Simulation summary

1. aluminum chloride (space group C2/m, no. 12), at 4 GPa: PBE+D3(BJ) atomic volume 19.6 Å³ per atom; vs measured: AlCl3 (C2/m) at ambient pressure: volume 22.09 Å³/atom (diffraction)
2. N₃NbZr₂ (space group P3̄m1, no. 164): PET-OMat-S (machine-learned potential) atomic volume 11.7 Å³ per atom
3. B2AsSb (space group R3m), -2% uniaxial strain along [0001]: optB88-vdW atomic volume 16.1 Å³ per atom
4. Bi₂SbSe₃ (space group P3̄m1, no. 164): PET-OMat-S (machine-learned potential) atomic volume 27.6 Å³ per atom
5. AgAl4 (space group P-6m2), +1% biaxial strain in the (11-20) plane: PBEsol atomic volume 16.4 Å³ per atom
6. ordered Sn₀.₅Si₀.₅ZrO₄ (space group P4̄2m, no. 111), at 7.5 GPa: PBEsol atomic volume 10.2 Å³ per atom
7. WSe3 (space group P4/mbm), -1.5% biaxial strain in the (001) plane: GFN1-xTB (tight binding) (remark: doubtful: it relaxed to a cell whose proportions differ from the given one's by over 8%) atomic volume 32.5 Å³ per atom
8. MoNi (space group P4/mmm, no. 123), +1.6% biaxial strain in the (001) plane: MACE-MPA-0 (machine-learned potential) atomic volume 13.4 Å³ per atom